PBEsol, at 300 K with vibrations gives cubic PaTaMo₂ in Fm3̄m, no. 225 a vibrationally corrected PBEsol equilibrium volume at 300 K of 17.91 Å3/atom.
PBEsol, at 300 K with vibrations gives hexagonal ScZr₅ in P6̄2m, no. 189 a vibrationally corrected PBEsol equilibrium volume at 300 K of 22.65 Å3/atom.
PBEsol, at 300 K with vibrations gives hexagonal TbRhIn in P6̄2m, no. 189 a vibrationally corrected PBEsol equilibrium volume at 300 K of 20.78 Å3/atom. Experiment gives it a volume of 21.02 Å³/atom (diffraction).
PBEsol, at 300 K with vibrations predicts that cubic NaCdSb in F4̄3m, no. 216 has a vibrationally corrected PBEsol equilibrium volume at 300 K of 27.83 Å3/atom.
PBEsol, at 300 K with vibrations gives trigonal TaW₂ in P3̄m1, no. 164 a vibrationally corrected PBEsol equilibrium volume at 300 K of 16.28 Å3/atom.
PBEsol, at 300 K with vibrations predicts that tetragonal Zr₂SnSb₃ in P4̄m2, no. 115 has a vibrationally corrected PBEsol equilibrium volume at 300 K of 23.69 Å3/atom.
PBEsol, at 300 K with vibrations predicts that orthorhombic Sr₂Au₃Ge₅ in Ibam, no. 72 has a vibrationally corrected PBEsol equilibrium volume at 300 K of 21.46 Å3/atom.
PBEsol, at 300 K with vibrations predicts that cubic Sc₄Ru₇Ge₆ in Im3̄m, no. 229 has a vibrationally corrected PBEsol equilibrium volume at 300 K of 15.54 Å3/atom.
PBEsol, at 300 K with vibrations predicts that hexagonal ReB₆ in P6̄m2, no. 187 has a vibrationally corrected PBEsol equilibrium volume at 300 K of 8.08 Å3/atom.
PBEsol, at 300 K with vibrations predicts that orthorhombic Fe₃Ni₂B₄ in Immm, no. 71 has a vibrationally corrected PBEsol equilibrium volume at 300 K of 8.51 Å3/atom.
PBEsol, at 300 K with vibrations predicts that cubic ErTl in Pm3̄m, no. 221 has a vibrationally corrected PBEsol equilibrium volume at 300 K of 25.75 Å3/atom. In the lab, it shows a volume of 25.41 Å³/atom (diffraction).
PBEsol, at 300 K with vibrations gives orthorhombic Nb₂SnSb₃ in Fmm2, no. 42 a vibrationally corrected PBEsol equilibrium volume at 300 K of 21.72 Å3/atom.